{"compound": "Ba₄I₅Cl₃", "space_group": "Pm", "method": "HSE06@PBE", "theoretical band gap [eV]": 4.42}
{"compound": "bismuth tellurochloride (BiTeCl)", "space_group": "P6₃mc", "system": "sheet, thickness of 2 layers", "method": "HSE06@PBE", "theoretical band gap [eV]": 1.61, "observed": "BiTeCl (P63mc): band gap 0.77 eV (an absorption edge that doping may raise slightly, at 5 K, by infrared transmission, on thin flakes)"}
{"compound": "rhombohedral bismuth selenide", "method": "HSE06@PBE", "theoretical band gap [eV]": 0.51, "observed": "band gap 0.27 eV (tetradymite, 298 K)"}
{"compound": "SiGeS2Se2", "space_group": "P21/m", "method": "PBE+D3(BJ)", "theoretical band gap [eV]": 0.00}
{"compound": "MgCdTe₂", "space_group": "P3m1", "method": "HSE06@PBE", "theoretical band gap [eV]": 2.10}
{"compound": "(010) FeNiB₂ surface", "space_group": "Pmn2₁", "system": "film 5.2 angstroms in thickness", "method": "DFT (LDA)", "remark": "doubtful", "theoretical band gap [eV]": 0.00}
{"compound": "InGa2AlP4", "space_group": "Aem2", "method": "HSE06@PBE", "theoretical band gap [eV]": 2.34}
{"compound": "alpha-quartz SiO2", "space_group": "P3121", "method": "hybrid DFT (HSE06)", "theoretical band gap [eV]": 7.59, "observed": "band gap 9.0 eV (quartz, approximate)"}
{"compound": "scacchite (MnCl2)", "space_group": "R-3m", "system": "sheet, 2 layers", "method": "DFT (LDA)", "remark": "not the ground state", "theoretical band gap [eV]": 1.26}
{"compound": "Al₂GaAs₃", "space_group": "Imm2", "method": "hybrid DFT (HSE06)", "theoretical band gap [eV]": 2.12}
{"compound": "ZnPt", "space_group": "P213", "system": "(001) surface, 9.7 Å film", "method": "DFT (PBEsol)", "theoretical band gap [eV]": 0.00}
{"compound": "(001) Ru₂GaP surface", "space_group": "P2₁", "system": "film 9.7 angstroms in thickness", "method": "DFT (PBE)", "theoretical band gap [eV]": 0.00}
{"compound": "zinc-blende CdS", "space_group": "F-43m", "method": "DFT (PBE)", "theoretical band gap [eV]": 1.17, "observed": "band gap 2.4 eV (sphalerite)"}
{"compound": "titanium dioxide (TiO₂)", "space_group": "P6₂22", "method": "HSEsol", "theoretical band gap [eV]": 5.01, "observed": "TiO2 (phase not stated): band gap 2.9 eV"}
{"compound": "SnSiO₄", "space_group": "Cmmm", "method": "DFT (PBE)", "theoretical band gap [eV]": 1.83}
{"compound": "rubidium trisulfide (Rb₂S₃)", "space_group": "Cmc2₁", "system": "(100) facet, film 3.8 angstroms in thickness", "method": "PBE+D3(BJ)", "theoretical band gap [eV]": 1.63}
{"compound": "Al3PSb2", "space_group": "Imm2", "system": "(100) surface, 4.2 Å film", "method": "DFT (PBEsol)", "theoretical band gap [eV]": 1.58}
{"compound": "Ti₂Ni₂SiGe", "space_group": "P4̄m2", "method": "GW (G0W0@PBE)", "theoretical band gap [eV]": 1.04}
{"compound": "GeSi₂N₄", "space_group": "P2₁/m", "method": "revPBE", "theoretical band gap [eV]": 3.56}
{"compound": "Mg₆S₄TeSe", "space_group": "P3", "method": "HSE06@PBE", "theoretical band gap [eV]": 3.62}
{"compound": "AlBN2", "space_group": "Cm", "method": "DFT (LDA)", "theoretical band gap [eV]": 2.82}
{"compound": "W2Mo", "space_group": "Fmmm", "system": "(010) surface, 6.7 Å film", "method": "DFT (PBEsol)", "theoretical band gap [eV]": 0.00}
{"compound": "palladium diantimonide (PdSb₂)", "space_group": "Pa3̄", "system": "(111) facet, film 7.5 angstroms in thickness", "method": "DFT (PBE)", "theoretical band gap [eV]": 0.00, "observed": "bulk PdSb2 (Pa-3): band gap 0 eV (a metal, no gap)"}
{"compound": "PbPd2As2", "space_group": "P4/nmm", "system": "(100) surface, 6.6 Å film", "method": "DFT (PBE)", "theoretical band gap [eV]": 0.00}